Simulation summary

AuIn2 in Fm-3m, Ti substituting for Au, 1 in 8
functional: MS-PBEl
remark: doubtful: it includes the strain energy of another functional's geometry
substitution energy E_sub: 1.84 eV

KOsF6 in R-3
functional: HSE
theoretical maximum gap around the Fermi energy: 3.533 eV
theoretical energy separation between the highest filled and lowest empty states: 3.533 eV
largest local spin magnetic moment μ_spin: 1.487 μB

TaVB3 in Cmcm, neutral B-on-V antisite, 50-atom cell, from the pure elements
functional: r²SCAN
ΔE_f: 4.91 eV

monoclinic PdAu2Sn2 in #15
functional: PET-OMat-S (machine-learned potential)
ΔH_f: -0.24 eV atom⁻¹

monoclinic CuCd2InSe4(010) surface in #8, 4.2 Å thick
functional: r²SCAN
VBM depth below vacuum: 5.28 eV

ZrTa2Al4 in I4/mmm, (101) surface, 4.2 Å film
functional: GGA-PBEsol
work function φ: 4.53 eV

triclinic MgCd6HgTe8 in #1, neutral vacancy on the Te sublattice (site 7 of 8), 32 atoms per supercell
functional: GGA-PBEsol
theoretical maximum gap around the Fermi energy: 0.827 eV
theoretical energy separation between the highest filled and lowest empty states: 0.827 eV

orthorhombic SnIn2GeP4 in #42, neutral antisite In on the Sn sublattice, 32 atoms per supercell
functional: HSE
N(E) within ~0.4 eV of E_F: 0.109 states/eV per atom

monoclinic Ba2In2O5 in #12
functional: HSE
mean atomic volume: 17.2 Å³ per atom
expt.: Ba2In2O5 (Ima2): volume 16.97 Å³/atom (diffraction)

tetragonal NbRh5Si in #123, neutral N in an interstitial position, 28 atoms per supercell
functional: WC
N(E) within ~0.4 eV of E_F: 0.721 states/eV per atom

orthorhombic Nb6Mn5Ru in #71
functional: PET-OMat-S (machine-learned potential)
remark: without LO-TO splitting
ω_max(Γ): 255 cm-1

KScTi2O6 in C2/c, (001) surface, 8.8 Å film
functional: r2SCAN+D3(BJ)-ATM
VBM depth below vacuum: 6.14 eV